Computed values

r²SCAN predicts that VHfTaC3 in P-3m1 has a lattice constant a of 3.142 Å, a lattice constant c of 15.19 Å, a density of 11.42 g/cm³ and a mean distance to the nearest neighbour of 2.189 Å. r²SCAN gives Fe$_2$CoPtNi$_2$ in P4mm, tetragonal a formation energy of -0.07 eV/atom. GGA-PBEsol predicts that IrLiSe₂ in R3̄m (remark: doubtful) has a static dielectric constant of 36.6. r²SCAN gives zinc blende BN (uniaxially strained by +1.2% along [001]) an energy relative to the unstrained cell of 2.008 meV/atom and a uniaxial stress, positive in tension of 9.146 GPa. HSE gives SnPb4Se2Te3 in R3m a calculated band gap of 0.69 eV. r²SCAN+SOC gives ZrMo2AlN4 in P3m1 a density of states within about 0.2 eV of the Fermi level of 0.402 states/eV per atom. r²SCAN gives RuCo$_2$NiSi$_8$ in P4/mmm, tetragonal a formation energy of -0.38 eV/atom. WC gives Pt$_4$GaSi in P4/mmm, tetragonal a density of states within about 0.2 eV of the Fermi level of 0.154 states/eV per atom. SCAN gives Al$_4$NPAs$_2$ in P$\bar{4}$m2, tetragonal a calculated smallest direct gap of 1.050 eV. vdW-DF3-opt1 predicts that AgGa in P$\bar{6}$m2, hexagonal has a calculated band gap of 0.00 eV. r²SCAN predicts that Pb$_2$MnTeO$_6$ in Fm$\bar{3}$m, cubic (remark: not the ground state) has a lowest optical phonon at the zone centre (negative if imaginary) of -142.6 cm⁻¹. r²SCAN predicts that K3Na6As2P in Immm (-1.5% biaxial strain in the (010) plane) has a volume of 23.7 Å³/atom. r²SCAN predicts that MgPt$_2$Ga in I4/mmm, tetragonal has a volume of 14.9 Å³/atom. DFT-LDA gives SnSi3O8 in Pmmm a transverse speed of sound in a polycrystal of 5.557 km/s and an elastic Debye temperature of 891.0 K. GGA-PBEsol gives Mn2CoGa in P4mm (on the lattice of Mn2CoAl) (remark: doubtful) a calculated band gap of 0.00 eV. Measurements on unstrained Mn2CoGa (F-43m) find a band gap of 0 eV (metallic, no gap). r²SCAN gives PbCd$_2$SeTe$_2$ in Cm, monoclinic (uniaxially strained by +0.75% along [010]) (remark: without LO-TO splitting) a highest zone-center phonon frequency of 179 cm-1. MS-PBEl predicts that ScZrN in P$\bar{6}$m2, hexagonal has a density of states within about 0.2 eV of the Fermi level of 0.373 states/eV per atom. GAM predicts that SmOBr in P4/nmm, tetragonal has a density of states within about 0.4 eV of the Fermi level of 2.579 states/eV per atom, a spin polarisation near the Fermi level of 98.72 % and a largest spin moment on one atom of 5.392 μB. r²SCAN gives Cu$_3$Au$_2$Sn in C2/m, monoclinic (-2% isotropic strain within the (010) plane) (remark: doubtful: two programs disagree under PBEsol) a lattice constant b of 3.604 Å. PET-OMat-S (machine-learned potential) gives MoPt$_3$ in Pmmn, orthorhombic (+1.6% biaxial strain in (100), no Poisson relaxation) (remark: without LO-TO splitting) a highest zone-center phonon frequency of 175 cm-1. GGA-PBEsol gives AlIn$_3$O$_6$ in R3, rhombohedral a volume of 11.5 Å³/atom. PBEsol+D3(BJ) predicts that MgSe in R3m has a volume of 26.0 Å³/atom. r²SCAN gives Cu$_2$ZnBr$_4$ in I$\bar{4}$2m, tetragonal a mean electron effective mass of 0.27 m_e. MACE-MPA-0 (machine-learned potential) gives BaSrIn$_2$O$_6$ in Fm$\bar{3}$m, cubic a formation energy of -1.88 eV/atom.